## Mn3B4 (manganese boride) (Immm, no. 71)
WC results
remark: doubtful: it includes the strain energy of another functional's geometry
energy of formation: -0.40 eV/atom
measured: formation enthalpy -236.4 kJ/mol (orthorhombic, 298 K)

## LuAuOS (Cmme)
MACE-MPA-0+D3(BJ) (machine-learned potential) results
energy of formation: -2.07 eV/atom

## K1 Li2 O3 P1 S1 (Cm, no. 8)
DFT-LDA results
remark: doubtful: it includes the strain energy of another functional's geometry
energy of formation: -2.22 eV/atom

## Zr-In-Al compound Zr3In3Al2 (P-62m, no. 189)
DFT (PBEsol) results
energy of formation: -0.36 eV/atom

## Zn-Zr-Ti compound ZnZr3Ti2 (P4/mmm, no. 123)
r2SCAN meta-GGA results
energy of formation: -0.04 eV/atom

## ordered Sn0.5Si0.5Pb3 (P3m1, no. 156)
rSCAN results
remark: doubtful: it includes the strain energy of another functional's geometry
energy of formation: 0.27 eV/atom

## ScInZnSe3 (scandium indium zinc selenide) (Cmcm, no. 63)
HSE06 hybrid DFT results
energy of formation: -1.15 eV/atom

## SrZnCdF6 (strontium zinc cadmium fluoride) (P312, no. 149)
r2SCAN meta-GGA results
energy of formation: -3.06 eV/atom

## Ca2Rh3Sb (calcium rhodium antimonide) (R-3m, no. 166)
DFT-LDA results
energy of formation: -0.65 eV/atom

## ZnV2Te4 (C2/m)
HSE06 hybrid DFT results
energy of formation: -0.63 eV/atom

## KRb3Sr4Bi2As2 (Imm2)
rev-vdW-DF2 results
remark: doubtful: it includes the strain energy of another functional's geometry
energy of formation: -0.75 eV/atom

## Ti2N (R-3m)
PET-OMat-S (machine-learned potential) results
energy of formation: -1.30 eV/atom
measured: Ti2N (P42/mnm): formation enthalpy -1.373 eV/atom (handbook value quoted as experimental)

## S4 Se2 Sn3 (C2/m, no. 12)
rVV10 results
energy of formation: -0.42 eV/atom

## Cl1 Lu1 Te1 (P4/nmm, no. 129)
SevenNet-l3i5 (machine-learned potential) results
energy of formation: -1.60 eV/atom

## Sr2H4SeS3 (Cm)
r²SCAN+D3(BJ) results
energy of formation: -1.07 eV/atom

## Re1 Se3 Te1 W1 (Pmn21, no. 31)
rVV10 results
energy of formation: -0.13 eV/atom